Simulation summary

With GGA-PBE, we obtain for epsilon-Cu₃Sn(100) surface in Pmmn (8.5 Å film) a work function of 4.48 eV.

With GGA-PBEsol, we obtain for Ga_Al in MoAlB MAB phase (10% Ga) a density of states within about 0.4 eV of the Fermi level of 0.225 states/eV per atom.

With MACE-MPA-0 (machine-learned potential), we obtain for monoclinic Fe₅Ni₂ in C2/m (remark: without LO-TO splitting) a highest zone-center phonon frequency of 221 cm⁻¹.

Calculations on Ag substituting for Ca (site 1 of 3) in CaZnO2 in P3m1 (1 in 12) with GGA-PBEsol yield a lattice constant a of 3.470 Å, a lattice constant c of 16.47 Å, a mean distance from the doped site to its 4 nearest neighbours of 2.218 Å and a change in volume per atom of -0.483 %.

With r2SCAN meta-GGA, we obtain for trigonal SnSi₃C₄(112̄0) surface in P3m1 (8.0 Å film) an electron affinity of 4.46 eV.

Calculations on hexagonal Be₁₀HfZr in P6/mmm with PET-OMAD-S (machine-learned potential) yield a volume of 10.1 Å³ per atom.

With rev-vdW-DF2, we obtain for the (100) surface of alpha-TiO in C2/m (14.1 Å film) a density of states within about 0.2 eV of the Fermi level of 0.485 states/eV per atom.

With GGA-PBE, we obtain for tetragonal Cs₄RbCa₂As₃ in I4/mmm a formation energy of -0.53 eV per atom.

With GGA-PBE, we obtain for neutral v_P in rhombohedral K₄HgP₂ in R3̄m (28-atom cell, from the pure elements) a formation energy of 2.01 eV.

Calculations on As_Sn in hexagonal Cu₂SnBi in P6̄m2 (1 in 8) with PET-MAD-S 1.6 (machine-learned potential) yield a substitution energy of 0.26 eV.

Calculations on Ga_Si in thortveitite (Sc₂Si₂O₇) (1 in 6) with PET-OMat-S+D3(BJ) (machine-learned potential) yield a substitution energy of 5.05 eV.

In the lab, Ag (Fm-3m) shows a mean surface energy of 1.12 J/m² (solid at melting point). Calculations on 4H-Ag(0001) surface in P6₃/mmc (16.4 Å film) with r²SCAN+D3(BJ) (remark: doubtful: it includes the strain energy of another functional's geometry) yield a surface energy of 1.27 J/m².

With GGA-PBE, we obtain for tetragonal Ti₂Mo₂CN(100) surface in I4̄m2 (6.4 Å film) a density of states within about 0.2 eV of the Fermi level of 0.826 states/eV per atom.

Calculations on Ir_Rh in B2 YRh in Pm3̄m (25% Ir) with r2SCAN meta-GGA (remark: doubtful: the k-mesh, or the interpolation on it, may be too coarse) yield a density of states within about 0.4 eV of the Fermi level of 0.443 states/eV per atom.

Calculations on As_Ge (site 2 of 4) in rhombohedral Ge₄Si₃C in R3m (1 in 16) with r2SCAN meta-GGA yield a density of states within about 0.4 eV of the Fermi level of 0.105 states/eV per atom.

Calculations on Na2Bi2S3O in Imm2 with r2SCAN meta-GGA yield a formation energy of -0.91 eV per atom.

With r2SCAN meta-GGA, we obtain for the (010) surface of SnGe2STe2 in Cm (8.4 Å film) a surface energy of 0.27 J/m².

In experiments on WSSe (alloy, P63/mmc), the optical gap is 1.77 eV (1 layer, micro-photoluminescence peak). With HSE03, we obtain for a two-dimensional crystal of trigonal WSSe in P3m1 (1 layer) a theoretical smallest direct gap of 2.032 eV.

Calculations on neutral v_O (site 2 of 2) in rhombohedral ScGaAl₂O₆ in R3 (40-atom cell, from the pure elements) with r2SCAN meta-GGA yield a formation energy of 6.23 eV.

With HSE03, we obtain for tetragonal GeSiO₄ in I4̄ a theoretical widest gap near the Fermi level of 6.491 eV and a theoretical gap between filled and empty levels of 6.491 eV.

With HSE06+D3(BJ), we obtain for 2H-GaCuO₂(101̄0) surface in P6₃/mmc (5.2 Å film) an electron affinity of 3.86 eV.

Calculations on the (11-20) surface of ilmenite-type MgGeO3 in R-3 (9.8 Å film) with DFT-LDA yield a surface energy of 1.79 J/m².

With PET-OMAD-S (machine-learned potential), we obtain for TaSnS4 in P2/m (remark: doubtful: it includes the strain energy of another functional's geometry) a formation energy of -0.73 eV per atom.

With DFT-LDA, we obtain for neutral As_In (next to 1 As and 5 Br) in a sheet of Bi₂In₂As₃Br₃ (20-atom cell, from the pure elements) (remark: doubtful: it includes the strain energy of another functional's geometry) a formation energy of 1.31 eV.

Calculations on the (101) surface of Hf2N2O in I4/mmm (3.7 Å film) with PW91 yield an ionization potential of 5.26 eV.

With GGA-PBE, we obtain for rhombohedral Ge₂STe(112̄0) surface in R3m (6.0 Å film) an ionization potential of 4.75 eV.

Calculations on Cs₂SnI₆ double perovskite(111) surface (13.9 Å film) with GGA-PBE yield a surface energy of 0.04 J/m².

With GGA-PBE, we obtain for monoclinic Ga₅P₂N₂As in Cm a volume of 17.2 Å³ per atom.

With MACE-MPA-0 (machine-learned potential), we obtain for ScInCd2Al2O8 in Pm a formation energy of -2.37 eV per atom.

With GGA-PBEsol, we obtain for the (11-20) surface of InAlPSb in P3m1 (6.4 Å film) a mean distance to the nearest neighbour of 2.463 Å, a distance between the film's outermost nuclei of 4.897 Å and a shortest distance between two atoms of 2.312 Å.

With Stillinger-Weber (force field), we obtain for orthorhombic CdHgZnTe₃ in Imm2 (remark: without LO-TO splitting) a highest zone-center phonon frequency of 258 cm⁻¹.

Calculations on trigonal PtNiAl₃(112̄0) surface in P3m1 (6.2 Å film) with GGA-PBE yield a work function of 4.61 eV.